| Compound | Symmetry | Theory | Remark | Enthalpy of formation [eV per atom] | experiment |
|---|---|---|---|---|---|
| YNbGe | #129 | GGA-PBEsol | - | -0.7 | - |
| HfNiP | #187 | MACE-MPA-0 (machine-learned potential) | - | -1.1 | - |
| In₂S₂Se | #44 | r²SCAN | - | -0.7 | - |
| ZrSiSb₂ | #38 | HSE06 | doubtful: it includes the strain energy of another functional's geometry | -0.5 | - |
| Cs2Li2Cd2Te3Se | C2 | optB88-vdW | - | -1.0 | - |
| TaIr₂B₄ | #71 | GGA-PBEsol | - | -0.4 | - |
| ordered Sr₀.₅Ca₀.₅Ag₂S₂ | #12 | PET-OMAD-S+D3(BJ) (machine-learned potential) | - | -1.0 | - |
| ordered YHf₀.₇₅Zr₀.₂₅Bi | #12 | r2SCAN+SOC | doubtful: it includes the strain energy of another functional's geometry | -0.6 | - |
| RbB₃S₅ | #1 | r2SCAN+SOC | - | -0.8 | - |
| Ag₂ZnGeTe₄ | #82 | MACE-MPA-0 (machine-learned potential) | - | -0.2 | - |
| Ta₂Nb₂Pt | #8 | HSE06 | - | -0.3 | - |
| ScZrRuIr | #216 | HSE06 | - | -1.1 | - |
| Hf₂Mo₃VC₆ | #156 | PET-OMAD-S (machine-learned potential) | - | -0.4 | - |
| LiYPdGe | #216 | LDA | - | -0.8 | - |
| Zr₂PdP₃ | #115 | PET-MAD-S 1.6 (machine-learned potential) | - | -1.0 | - |
| NbWMoC₃ | #8 | WC | doubtful: it includes the strain energy of another functional's geometry | -0.2 | - |
| BaVNiAs₂ | #119 | SevenNet-0 (machine-learned potential) | - | -0.7 | - |
| ordered Ga₀.₅Al₀.₅P₀.₂₅As₀.₇₅ | #42 | LDA | - | -0.4 | - |
| tungsten diselenide | #186 | PET-OMat-S+D3(BJ) (machine-learned potential) | - | -0.6 | WSe2 (P63/mmc): formation enthalpy = -190 kJ/mol (at 298 K) |
| ZrIrIn₅ | #123 | PET-MAD-S 1.6 (machine-learned potential) | - | -0.3 | - |
| Sr₃ZnCuO₅ | #44 | GGA-PBEsol | - | -2.1 | - |
| ordered InP₀.₈As₀.₂ | #160 | LDA | - | -0.2 | - |
| AlLaZnIn₂ | #119 | r²SCAN | - | -0.4 | - |
| MoTi₄C₅ | #87 | LDA | doubtful: it includes the strain energy of another functional's geometry | -0.8 | - |
| CrFeCoGe | #216 | RPA@PBEsol | doubtful: it includes the strain energy of another functional's geometry | -0.1 | - |
| LaYGaSi | Amm2 | r²SCAN | - | -0.8 | - |
| Ga₄Pb | #87 | r²SCAN | - | 0.1 | - |
| Fr₂CuAgSO₃ | #8 | r²SCAN | - | -0.8 | - |
| ordered GaP₀.₇₅As₀.₂₅ | #156 | HSE06 | - | -0.5 | - |
| KCdP | #194 | GGA-PBEsol | - | -0.3 | - |
| Rb₂SeCl₆ | #225 | r²SCAN | - | -1.3 | - |
| SrNiAuCd | #160 | r²SCAN | - | -0.3 | - |